Computed values

WC-type molybdenum monocarbide, neutral interstitial C, supercell of 36 atoms by SCAN => electronic density of states near the Fermi level (within about 0.4 eV) 0.194 states/eV per atom
orthorhombic NbW<sub>2</sub>Mo<sub>3</sub> (space group Amm2) by DFT (PBE) => electronic density of states near the Fermi level (within about 0.2 eV) 0.483 states/eV per atom
tetragonal B<sub>2</sub>PAs (space group P-4m2), neutral H interstitial, supercell of 32 atoms by DFT (r2SCAN) => largest displacement magnitude among host-lattice atoms 0.475 Å
cubic AlN (aluminium nitride) (space group F-43m), (110)-oriented surface, 10.9 Å slab by HSE06@PBE => computed energy band gap 3.8 eV [measured: bulk AlN (zincblende, F-43m): band gap 5.34 eV]
cubic BaSrGaVO<sub>6</sub> (space group F-43m) by DFT (PBEsol) => D<sub>calc</sub> 6.210 g/cm3, mean nearest-neighbour distance 2.075 Å, cell parameter a 7.788 Å, average bond length from Ba to its 12 closest atoms 2.754 Å, average bond length from Sr to its 12 closest atoms 2.754 Å
CuAu-ordered InGaP2 (space group P-4m2), Cd substituting for Ga, 1 in 8 by DFT (PBEsol) => computed widest gap in the density of states around E<sub>F</sub> 0.908 eV, computed energy gap between occupied and unoccupied states 0.000 eV [measured: undoped Ga0.5In0.5P (alloy, F-43m): band gap 1.9 eV (298 K, direct, random alloy (disordered Ga/In))]
trigonal GeGa<sub>2</sub>Sb<sub>2</sub>Te<sub>7</sub> (space group P3m1) by DFT (LDA) => electronic density of states near the Fermi level (within about 0.4 eV) 0.347 states/eV per atom
vacancy-ordered double perovskite cesium hexachlorohafnate(111) surface, 17.9 Å slab by DFT (LDA) => ionization potential 7.0 eV
CoNiGeSi (space group Pmc21), (010) surface, 11.6 Å film by PET-OMat-S (machine-learned potential) => surface energy σ 1.9 J/m^2
rhombohedral GeSb<sub>2</sub>Te<sub>4</sub> (GST-124) (space group R3m), 2D sheet, 2L by rev-vdW-DF2 => mean nearest-neighbour distance 2.977 Å, geometric thickness (center to center of the outermost atoms) 25.08 Å, average interlayer spacing 13.99 Å
tetragonal Pd<sub>3</sub>Cu (space group I4/mmm), neutral Cu monovacancy, supercell of 32 atoms by DFT (PBEsol) => average outward breathing displacement of the defect's nearest neighbours -0.020 Å, largest displacement magnitude among host-lattice atoms 0.024 Å
orthorhombic W<sub>2</sub>MoSi<sub>6</sub>(100) surface (space group Fmmm), 6.8 Å slab by SevenNet-0 (machine-learned potential) => surface energy σ 1.3 J/m^2
α-aluminum trifluoride (space group R-3c) by DFT (PBEsol) => computed widest gap in the density of states around E<sub>F</sub> 7.783 eV, computed energy gap between occupied and unoccupied states 7.783 eV [measured: band gap 11.0 eV (approximate value)]
PtSTe, 2D sheet by HSE06@PBE (remark: doubtful) => ionization potential 6.6 eV
In3GaAl2N6 (space group P1), neutral N interstitial, 24-atom cell by DFT (r2SCAN) => computed widest gap in the density of states around E<sub>F</sub> 0.709 eV, computed energy gap between occupied and unoccupied states 0.709 eV
trigonal NbWS<sub>3</sub>Te (space group P3m1) by revTPSS (remark: doubtful) => electronic density of states near the Fermi level (within about 0.4 eV) 0.479 states/eV per atom
hexagonal ZrN (zirconium mononitride) (space group P6<sub>3</sub>/mmc) by DFT (PBE) => average volume per atom 12 Å³ per atom [measured: ZrN (Fm-3m): volume 11.99 Å³/atom (diffraction)]
CoCuSi4 (space group R-3m), Ni substituting for Co, 1 in 4 by DFT (PBEsol) => cell parameter a 3.865 Å, c 18.88 Å, average distance from the impurity site to the 8 nearest atoms 2.349 Å, volume change per atom 0.934 %
GeSiO4 (space group Cmmm) by DFT (LDA) (remark: doubtful: it includes the strain energy of another functional's geometry) => E<sub>form</sub> -2.6 eV/atom
tetragonal Na<sub>3</sub>AsSe<sub>4</sub>(100) surface (space group P-42<sub>1</sub>c), 7.4 Å slab by DFT (PBE) => computed energy band gap 1.5 eV
trigonal Mg<sub>2</sub>Cd<sub>2</sub>Se<sub>3</sub>Te(11-20) surface (space group P3m1), 11.0 Å slab by RPBE => ionization potential 5.7 eV
rhombohedral Ga<sub>5</sub>As<sub>4</sub>Sb (space group R3m) by DFT (PBEsol) => lowest zone-center optical phonon frequency (negative if imaginary) 36.85 cm⁻¹
tetragonal Pd<sub>5</sub>InP (space group P4/mmm) by DFT (r2SCAN) => cell parameter a 3.954 Å, c 6.968 Å [measured: a = 3.93, c = 6.927 Å (powder, Rietveld refinement)]
tetragonal YC2 (space group I4/mmm), Ca substituting for Y, 1 in 8 by DFT (LDA) (remark: doubtful: it includes the strain energy of another functional's geometry) => energy of substitution 1.0 eV
orthorhombic HfTiN(010) surface (space group Cmmm), 11.2 Å slab by DFT (PBEsol) => surface energy σ 2.8 J/m^2
trigonal HfZr<sub>2</sub>CN<sub>2</sub> (space group P3m1) by PET-OMat-S (machine-learned potential) => shear modulus (VRH average) 145.6 GPa, Hill-averaged Young's modulus 361.2 GPa, elastic tensor component C<sub>11</sub> 424.5 GPa, elastic tensor component C<sub>12</sub> 129.5 GPa, elastic tensor component C<sub>13</sub> 146.9 GPa, elastic tensor component C<sub>33</sub> 395.4 GPa
rhombohedral Pb<sub>7</sub>S<sub>6</sub>Se (space group R-3m) by PET-OMat-S (machine-learned potential) => elastic tensor component C<sub>44</sub> 40.39 GPa, Poisson's ratio ν<sub>H</sub> in the Hill approximation 0.273
rhombohedral Bi (space group R-3m) by PET-OMat-S (machine-learned potential) => average volume per atom 37 Å³ per atom [measured: volume 35.38 Å³/atom (diffraction)]
monoclinic Ge<sub>2</sub>SiN<sub>4</sub> (space group Pm) by DFT (PBEsol) => average volume per atom 12 Å³ per atom
orthorhombic nickel monogermanide(001) surface, 5.8 Å slab by DFT (PBE) => E<sub>vac</sub> − E<sub>F</sub> 4.4 eV
CaF2-type AuIn<sub>2</sub>(111) surface, 15.5 Å slab by DFT (LDA) => electronic density of states near the Fermi level (within about 0.2 eV) 0.399 states/eV per atom
cubic Na<sub>2</sub>PtH<sub>6</sub>(110) surface (space group Fm-3m), 7.7 Å slab by DFT (LDA) => computed energy band gap 3.5 eV